First-principles data

With TASK, we obtain for delafossite ScCuO₂ [R3̄m, rhombohedral] (+4.5% biaxial strain in the (11-20) plane, other dimensions held) an electron band mass of 0.74 mₑ.
Calculations on N-Nb2O5 [C2/m] with PET-OMAD-S (machine-learned potential) yield a mean atomic volume of 14.1 Å3/atom. In experiments on Nb2O5 (C2/c), the volume is 11.91 Å³/atom (diffraction).
Calculations on orthorhombic gallium hafnium oxide Ga₂HfO₅ [Cmcm, orthorhombic] with GGA-PBEsol yield a heat of formation of -2.53 eV per atom.
With r2SCAN+D3(BJ), we obtain for triclinic C₆H₁₈N₈O₆S₂ [P1̄, triclinic] (remark: doubtful: the cell isn't fully relaxed) a mean atomic volume of 8.9 Å3/atom. As measured, C6H18N8O6S2 (P-1) has a volume of 9.19 Å³/atom (100 K, diffraction).
Calculations on Zr2Hf2Ge3 [C2/m] (on the lattice of Zr2Ti2Ge3) with r²SCAN yield a near-Fermi-level density of states (DOS, window half-width ≈ 0.2 eV) of 0.454 states/eV per atom.
Calculations on hexagonal Pd-Ga compound Pd₃Ga [P6₃/mmc, hexagonal] with r2SCAN+rVV10 yield a heat of formation of -0.46 eV per atom.
Calculations on monoclinic Mg₆Te₅Se [C2/m, monoclinic] (-2.4% uniaxial strain along [010]) with TASK yield a hole eff. mass (directional harmonic avg.) of 0.392 mₑ.
With SevenNet-0 (machine-learned potential), we obtain for rhombohedral MgSc₂SiO₆ [R3̄, rhombohedral] a heat of formation of -3.08 eV per atom.
Calculations on triclinic magnesium cadmium mercury sulfide Mg₄CdHgS₆ [P1, triclinic] with MACE-MPA-0 (machine-learned potential) yield a Hill-averaged shear modulus GH of 17.70 GPa, a VRH Young's modulus of 47.86 GPa, a Poisson's ratio (Voigt–Reuss–Hill average) of 0.352, a longitudinal sound velocity vl (polycrystalline) of 4.755 km s⁻¹, a vt (polycrystal) of 2.271 km s⁻¹ and a θD from elastic constants of 262.5 K.
Calculations on monoclinic Ag₄C₄N₄Te₃S [Pm, monoclinic] with GGA-PBEsol yield an optical absorption threshold at 10 per micron of 2.675 eV, a reflectivity R(λ = 589 nm) of 20.16 %, an index of refraction at 589 nm of 2.619, an index of refraction at 193 nm of 1.725 and an extinction coefficient at 193 nm of 1.091.
With HSE06+D3, we obtain for cytosine monohydrate (C₄H₇N₃O₂) [P2₁/c, monoclinic] a calculated lowest direct bandgap of 4.719 eV and a hole eff. mass (directional harmonic avg.) of 4.543 mₑ.
With PET-OMat-S (machine-learned potential), we obtain for Pd2Si [Fm-3m] a lowest zone-centre optic mode frequency (negative when imaginary) of 184.8 cm^-1.
Calculations on Ne [P63/mmc] with LDA (VWN) yield an electron band mass of 0.76 mₑ. When Ne (solid, Fm-3m) is measured, the electron mass is 0.5 m_e (from Wannier series of Xe impurity, impurity exciton spectra).
With BLYP, we obtain for trigonal lanthanum platinum aluminum oxide LaPtAlO₆ [P312, trigonal] (-2% biaxial strain in the (10-10) plane) a mean atomic volume of 13.5 Å3/atom.
With SevenNet-0+D3(BJ) (machine-learned potential), we obtain for W2MoS2Se2Te2 [P3m1] a mean atomic volume of 20.9 Å3/atom.
With r2SCAN+D3(BJ), we obtain for tetragonal NaCuBi₂O₂S₂ [P4̄m2, tetragonal] a heat of formation of -0.95 eV per atom.
Calculations on monoclinic Hg₃Zn₃S₂Se₄ [Cm, monoclinic] with GGA-PBEsol (remark: doubtful: the gap is so narrow that the bands may be crossed or inverted) yield a calculated lowest direct bandgap of 0.100 eV.
With LAK, we obtain for ScRh4In3 [Pmmm] a near-Fermi-level density of states (DOS, window half-width ≈ 0.2 eV) of 0.280 states/eV per atom.
With GGA-PBEsol, we obtain for Mo2FeB2 [P4/mbm] (+2.4% biaxial strain in the (110) plane) a near-Fermi-level density of states (DOS, window half-width ≈ 0.2 eV) of 0.559 states/eV per atom, a degree of spin polarisation around EF of -33.72 %, a maximum site-projected spin moment of 1.657 μ_B, a strain energy Es of 21.21 meV atom⁻¹ and a ⟨σ∥⟩ (tension positive) of 13.37 GPa.
With SevenNet-l3i5 (machine-learned potential), we obtain for Ca3BiO6 [R-3] a lowest zone-centre optic mode frequency (negative when imaginary) of 131.9 cm^-1.
Calculations on orthorhombic Pt-Co-Ni compound PtCo₄Ni₃ [Pmm2, orthorhombic] with BLYP yield a near-Fermi-level density of states (DOS, window half-width ≈ 0.2 eV) of 1.108 states/eV per atom, a degree of spin polarisation around EF of -71.53 % and a maximum site-projected spin moment of 1.697 μ_B.
With PBEsol+D3(BJ), we obtain for trigonal RbCuGeF₆ [P312, trigonal] a calculated lowest direct bandgap of 0.588 eV.
Calculations on orthorhombic Sr₂TaNO₃ [Immm, orthorhombic] (at 8 GPa) with HSE06 yield an a-axis length of 3.943 Å, a b-axis lattice constant of 3.993 Å, a c of 12.43 Å, a ρ_calc of 7.099 g/cm³, a mean nearest-neighbour distance of 2.107 Å and a shortest Sr–neighbor distance in the first coordination shell of 2.391 Å.
Calculations on orthorhombic ordered Al₀.₆₂₅Ga₀.₃₇₅N [C222, orthorhombic] (+0.75% uniaxial strain along [100]) with HSE06 yield a mean atomic volume of 8.7 Å3/atom.